With vdW-DF-cx, we obtain for tetragonal Sn2C (space group I-4m2) a V/N of 22.3 Å³ per atom.
With SevenNet-0 (machine-learned potential), we obtain for orthorhombic cadmium aluminate (CdAl2O4) (space group Pnma) a V/N of 9.7 Å³ per atom.
Calculations on hexagonal SnZr4PN2 (space group P-6m2) with AM05 yield a V/N of 15.8 Å³ per atom.
With mBEEF, we obtain for wurtzite cadmium sulfide (at a pressure of 6 GPa) a V/N of 23.7 Å³ per atom. When CdS (P63mc) at ambient pressure is measured, the volume is 25.12 Å³/atom (diffraction).
Calculations on tetragonal AgPd2W (space group P4/mmm) (-0.75% biaxial strain parallel to (001)) with EAM (force field) yield a V/N of 16.3 Å³ per atom.
Calculations on SrCaZrPbO6 (space group R3) (-1.6% uniaxial strain along [1-100]) with r2SCAN+rVV10 yield a V/N of 13.8 Å³ per atom.
With DFT-PBEsol, we obtain for Ga3PSb2 (space group P3m1) (at 2 GPa) a V/N of 24.8 Å³ per atom.
With SevenNet-l3i5 (machine-learned potential), we obtain for cubic AlCoSb (space group F-43m) a V/N of 17.1 Å³ per atom.